Simulation summary

Formula	Symmetry	System	expt.	Method	Remark	Result
Ge3Si3N8	R3	-	-	PBE	-	lattice parameter a 9.440 Å; unit-cell edge length c 5.796 Å; density 4.613 g cm⁻³; average nearest-neighbor distance 1.774 Å; shortest bond length from Si to its first coordination sphere 1.741 Å; maximum distance from Si to its first-shell neighbors 1.800 Å
CrSO4F	#15	-	-	PBE+U	-	lattice parameter a 7.322 Å; lattice constant b 7.286 Å; unit-cell edge length c 7.366 Å; ∠(a, c) of the conventional cell 119.4 deg
Al4AsPSb2	#6	Pm-ordered, unlike-pair fraction 46%	-	PBE	-	lattice parameter a 5.898 Å; lattice constant b 4.183 Å; unit-cell edge length c 8.393 Å; density 3.667 g cm⁻³; average nearest-neighbor distance 2.490 Å
W2MoO9	Cmmm	-3% biaxial strain in the (100) plane	-	PBEsol	-	lattice parameter a 7.455 Å; lattice constant b 12.38 Å; unit-cell edge length c 3.678 Å; density 5.943 g cm⁻³; average nearest-neighbor distance 1.862 Å; shortest bond length from O to its first coordination sphere 1.839 Å
PtCu2	P-3m1	-	-	PBE	-	lattice parameter a 2.699 Å; unit-cell edge length c 6.393 Å; density 13.27 g cm⁻³; average nearest-neighbor distance 2.587 Å; shortest bond length from Cu to its first coordination sphere 2.533 Å; maximum distance from Cu to its first-shell neighbors 2.699 Å
Li2PbGeS4	#82	ε_biax = -3% in the (001) plane	unstrained Li2PbGeS4 (tetragonal, I-42m): density = 4.244 g/cm³ (173 K, calculated from X-ray cell)	PBEsol	-	lattice parameter a 5.586 Å; unit-cell edge length c 11.89 Å; density 3.775 g cm⁻³; average nearest-neighbor distance 2.360 Å; shortest bond length from Li to its first coordination sphere 2.435 Å; maximum distance from Li to its first-shell neighbors 2.496 Å
TaNbAsP	#8	ε_biax = -0.75% in the (010) plane	-	PBE	-	lattice parameter a 11.99 Å; lattice constant b 3.449 Å; unit-cell edge length c 6.714 Å; density 9.464 g cm⁻³; average nearest-neighbor distance 2.553 Å; shortest bond length from As to its first coordination sphere 2.602 Å
RbAgF3	#221	-0.5% axial strain in the [111] direction	-	LDA	-	lattice parameter a 4.256 Å; density 5.394 g cm⁻³; average nearest-neighbor distance 2.303 Å; shortest bond length from Rb to its first coordination sphere 3.002 Å; maximum distance from Rb to its first-shell neighbors 3.016 Å; average strain perpendicular to the loading direction 0.207 %
Ga2InBAs4	#6	ε_biax = +1.2% in the (001) plane	-	r2SCAN	-	lattice parameter a 6.601 Å; lattice constant b 3.947 Å; unit-cell edge length c 6.769 Å; density 5.318 g cm⁻³; average nearest-neighbor distance 2.313 Å; shortest bond length from B to its first coordination sphere 2.104 Å
Mg7Ti	#187	-	-	PBE	-	lattice parameter a 6.356 Å; unit-cell edge length c 5.013 Å; density 2.064 g cm⁻³; average nearest-neighbor distance 3.094 Å; shortest bond length from Ti to its first coordination sphere 3.072 Å; maximum distance from Ti to its first-shell neighbors 3.178 Å
ScSi2NbO8	I-4m2	-3.6% biaxial strain in the (110) plane	-	r2SCAN	-	lattice parameter a 6.519 Å; unit-cell edge length c 5.708 Å; density 4.422 g cm⁻³; average nearest-neighbor distance 1.684 Å; shortest bond length from Sc to its first coordination sphere 2.103 Å; maximum distance from Sc to its first-shell neighbors 2.237 Å
NbRuCoAl	#99	-	-	PBEsol	-	lattice parameter a 3.060 Å; unit-cell edge length c 5.810 Å; density 8.545 g cm⁻³; average nearest-neighbor distance 2.583 Å; shortest bond length from Co to its first coordination sphere 2.571 Å; maximum distance from Co to its first-shell neighbors 3.060 Å
orthorhombic WTe2	-	-	a = 6.282, c = 14.07 Å (Td orthorhombic, 300 K, powder XRD, on the paper's own axes), density = 9.43 g/cm³ (orthorhombic, 298 K)	PBE+D3(BJ)	-	lattice parameter a 3.483 Å; lattice constant b 6.264 Å; unit-cell edge length c 13.64 Å; density 9.799 g cm⁻³; average nearest-neighbor distance 2.746 Å; shortest bond length from Te to its first coordination sphere 2.712 Å
Gd2Si3N4O3 melilite	-	-	a = 7.63, c = 4.98 Å	PBE+U	-	lattice parameter a 7.691 Å; unit-cell edge length c 5.001 Å
Cs2HgO2	#139	ε_biax = +2% in the (001) plane	unstrained Cs2HgO2 (I4/mmm): a = 4.35, c = 14.51 Å (diffraction)	PBE	-	lattice parameter a 4.633 Å; unit-cell edge length c 14.44 Å; density 5.339 g cm⁻³; average nearest-neighbor distance 2.346 Å; shortest bond length from O to its first coordination sphere 2.001 Å; maximum distance from O to its first-shell neighbors 2.001 Å
Pt3CoSi4	P21/m	-	-	PBEsol	-	lattice parameter a 5.389 Å; lattice constant b 3.518 Å; unit-cell edge length c 11.80 Å; density 11.23 g cm⁻³; average nearest-neighbor distance 2.357 Å; ∠(a, c) of the conventional cell 90.21 deg
K2PbCuBr6	#225	-	-	r2SCAN	-	lattice parameter a 10.91 Å; density 4.237 g cm⁻³; average nearest-neighbor distance 2.862 Å
BaSnF6	#148	-	a = 7.428, c = 7.418 Å (KOsF6 type)	r2SCAN	-	lattice parameter a 7.386 Å; unit-cell edge length c 7.381 Å; density 5.286 g cm⁻³; average nearest-neighbor distance 2.083 Å; maximum distance from Ba to its first-shell neighbors 2.911 Å
Fe3CoPt3Ni5	Pmm2	+1% biaxial strain in the (001) plane	-	PBEsol	-	lattice parameter a 3.647 Å; lattice constant b 3.650 Å; unit-cell edge length c 10.83 Å; density 12.73 g cm⁻³; average nearest-neighbor distance 2.560 Å; shortest bond length from Fe to its first coordination sphere 2.560 Å
fcc Cu	-	-	a = 3.61 Å (cubic), density = 8.96 g/cm³ (cubic, 298 K)	PBE	-	lattice parameter a 3.619 Å; density 8.906 g cm⁻³; average nearest-neighbor distance 2.559 Å
CdSbSnBr	#59	-1.5% axial strain in the [010] direction	-	PBEsol	-	lattice parameter a 4.124 Å; lattice constant b 4.188 Å; unit-cell edge length c 12.61 Å; density 6.596 g cm⁻³; average nearest-neighbor distance 3.026 Å; shortest bond length from Cd to its first coordination sphere 2.941 Å
Cd2PtZn	#123	-	-	PBEsol	doubtful	lattice parameter a 3.492 Å
ZnSiO3	#155	+3.6% axial strain in the [0001] direction	unstrained ZnSiO3 (amorphous): density = 3.86 g/cm³ (glass)	PBE	-	lattice parameter a 4.939 Å; unit-cell edge length c 13.36 Å; density 4.994 g cm⁻³; average nearest-neighbor distance 1.866 Å; shortest bond length from Si to its first coordination sphere 1.813 Å; maximum distance from Si to its first-shell neighbors 1.883 Å
Ga4TeSeS2	#156	ε_biax = +1.6% in the (0001) plane	-	PBE+D3(BJ)	-	lattice parameter a 3.835 Å; unit-cell edge length c 15.68 Å; density 4.571 g cm⁻³; average nearest-neighbor distance 2.463 Å; shortest bond length from Se to its first coordination sphere 2.500 Å; maximum distance from Se to its first-shell neighbors 2.500 Å